Computed values

Task: estimate the rSCAN result for cubic strontium titanium oxide (ε = +3% along [111], all other strain components zero).
Answer: computed band gap 2.03 eV
As measured, unstrained SrTiO3 (Pm-3m) has a band gap of 3.2 eV (298 K).

Task: estimate the DFT-r2SCAN result for Pd3Au3Sn2 (Pmm2) (-2.4% biaxial strain in the (001) plane, other dimensions held).
Answer: computed band gap 0.00 eV

Task: estimate the PBE+D3(BJ) result for W2Se3Te (P3m1) (P3m1 order with 6% unlike pairs).
Answer: computed band gap 0.74 eV

Q: What does HSE06@PBE give for YIn2AlO6 (R3) (ε = +1.6% along [0001], all other strain components zero)?
A: The computed band gap is 3.81 eV.

Q: What does rVV10 give for graphite (carbon) (P63/mmc) (+3% biaxial strain in (0001), no Poisson relaxation)?
A: The computed band gap is 0.00 eV.
In the lab, unstrained C (graphite, P63/mmc) shows a band gap of 0.0 eV (0 K).

Q: What does rev-vdW-DF2 give for Zr4CoAg (I422)?
A: The computed band gap is 0.00 eV.

Task: estimate the RPBE result for Sn2Sb2Se5 (Cm) (+2.4% biaxial strain parallel to (001)).
Answer: computed band gap 0.00 eV

Task: estimate the DFT-HSE06 result for Al5As2Sb3 (I-4m2) (+1% biaxial strain parallel to (001)).
Answer: computed band gap 1.46 eV

Task: estimate the HSE06@PBE result for GeSiO4 (Pc) (+1% uniaxial strain along [010]).
Answer: computed band gap 6.09 eV

Task: estimate the HSE06@PBE result for CaSrHf2O6 (P4/mmm).
Answer: computed band gap 5.58 eV

Task: estimate the RPBE result for chalcopyrite-type zinc silicon phosphide (in the ZnGeP2 lattice).
Answer: computed band gap 1.54 eV
Measurements on unstrained ZnSiP2 (I-42d) find a band gap of 2.07 eV (experimental pseudodirect gap quoted from Landolt-Börnstein).

Q: What does DFT-PBEsol give for monoclinic Cr3Te4 (↑↓↑↓ spin stacking of (010) planes)?
A: The computed band gap is 0.00 eV.

Task: estimate the PW91 result for Ti2SiGe (Pmma).
Answer: computed band gap 0.00 eV

Q: What does DFT-PBE give for Na4SnS4 (sodium tetrathiostannate) (P-421c) (under uniaxial strain of -1% in the [110] direction)?
A: The computed band gap is 2.08 eV.
Experimentally, unstrained Na4SnS4 (tetragonal, second modification) has a band gap of 3.25 eV.

Task: estimate the SCAN result for SbVS4 (P3m1).
Answer: computed band gap 0.00 eV

Q: What does PBE0@PBE give for InGa2AlO6 (Cm)?
A: The computed band gap is 4.51 eV.

Task: estimate the PBE0 result for Sn2CSi5 (Cmm2) (under uniaxial strain of -2% in the [100] direction).
Answer: computed band gap 0.00 eV

Q: What does optB86b-vdW give for Na2IrO3 (sodium iridate) (C2/m)?
A: The computed band gap is 0.00 eV.
In the lab, it shows a band gap of 0.42 eV (Mott gap, approximate).

Task: estimate the DFT-r2SCAN result for β-YDS (-3% biaxial strain in (100), no Poisson relaxation).
Answer: computed band gap 5.51 eV

Q: What does DFT-PBEsol give for TaWMoP3 (Amm2) (under uniaxial strain of -1.2% in the [100] direction)?
A: The computed band gap is 0.00 eV.

Q: What does PBE+D3(BJ) give for Li2PNbS6 (R3) (+2% uniaxial strain along [1-100], other dimensions held)?
A: The computed band gap is 0.76 eV.

Task: estimate the DFT-HSE06 result for In3Ag5S4 (Cm) (remark: doubtful: the step to a band edge, which was taken from another method's bands, may not hold here).
Answer: computed band gap 0.24 eV

Task: estimate the HSE06@PBE result for zinc-blende ZnO.
Answer: computed band gap 2.44 eV
Experiment gives it a band gap of 3.27 eV (zinc blende).

Task: estimate the HSE06@PBE result for Na3AsS4 (sodium thioarsenate) (P-421c) (-1.2% biaxial strain parallel to (100)).
Answer: computed band gap 2.48 eV

Task: estimate the BLYP result for Ruddlesden-Popper Sr2ZrO4 (I4/mmm) (-1.5% biaxial strain parallel to (001)).
Answer: computed band gap 3.28 eV

Q: What does DFT-PBE give for Ni2AuInSb (P3m1)?
A: The computed band gap is 0.00 eV.

Task: estimate the r2SCAN+rVV10 result for TiNbSi4 (Amm2) (-4.5% biaxial strain parallel to (001)).
Answer: computed band gap 0.00 eV

Task: estimate the DFT-r2SCAN result for KScMo2O8 (potassium scandium molybdate) (P-3m1) (at 1.5 GPa).
Answer: computed band gap 4.16 eV

Q: What does HSE06@PBE give for CsTlCl3 (cesium thallium trichloride) (Fm-3m)?
A: The computed band gap is 1.66 eV.
When CsTlCl3 (perovskite) is measured, the optical gap is 2.5 eV (approximate value).

Q: What does DFT-PBE give for SiO2 (silicon dioxide) (P6322)?
A: The computed band gap is 5.52 eV.
Measurements on SiO2 (amorphous, fused silica) find a band gap of 9.0 eV (298 K).

Task: estimate the DFT-PBEsol result for ZrSi2O6 (C222) (+4.5% biaxial strain parallel to (001)).
Answer: computed band gap 4.67 eV

Q: What does optB88-vdW give for YSc2Ga2N5 (R-3m)?
A: The computed band gap is 1.07 eV.